Simulation summary

MoN in P6₃/mmc, +2% (0001) biaxial strain by DFT-r2SCAN => average volume per atom 10.3 Å³/atom; vs measured: unstrained MoN (P63mc): volume 10.01 Å³/atom (diffraction)
TiWO₅ in Amm2 by DFT-PBEsol => average volume per atom 12.9 Å³/atom
ordered PtGe₀.₁₂₅Si₀.₈₇₅ in Pm, uniaxially strained by -1% along [001] by DFT-PBEsol => average volume per atom 15.0 Å³/atom
rutile HfO₂ by DFT-PBE => average volume per atom 12.7 Å³/atom; vs measured: HfO2 (P21/c): volume 11.53 Å³/atom (diffraction)
ferroelectric LiTaO₃ in R3c by DFT-PBE => average volume per atom 10.9 Å³/atom; vs measured: volume 10.56 Å³/atom (diffraction)
PdNiSi2 in P21/m, +1.5% biaxial strain in the (001) plane by DFT-PBEsol => average volume per atom 13.5 Å³/atom
LaYAl2O6 in R32, -0.8% biaxial strain in the (0001) plane by DFT-PBE => average volume per atom 10.7 Å³/atom
ordered SnS₀.₅Te₀.₅ in Cm by DFT-r2SCAN => average volume per atom 29.2 Å³/atom
Na₂HPO₄ in P2₁ by DFT-PBEsol => average volume per atom 11.4 Å³/atom
hexagonal HfB₂ by DFT (LDA) => average volume per atom 9.5 Å³/atom; vs measured: volume 9.90 Å³/atom (diffraction)
HFeSe2 in Pnnm, +4.5% biaxial strain in the (100) plane by DFT (LDA) => average volume per atom 13.9 Å³/atom
ordered In₀.₅Al₀.₅N in P3m1, uniaxially strained by +1.5% along [0001] by MACE-MPA-0 (machine-learned potential) => average volume per atom 13.3 Å³/atom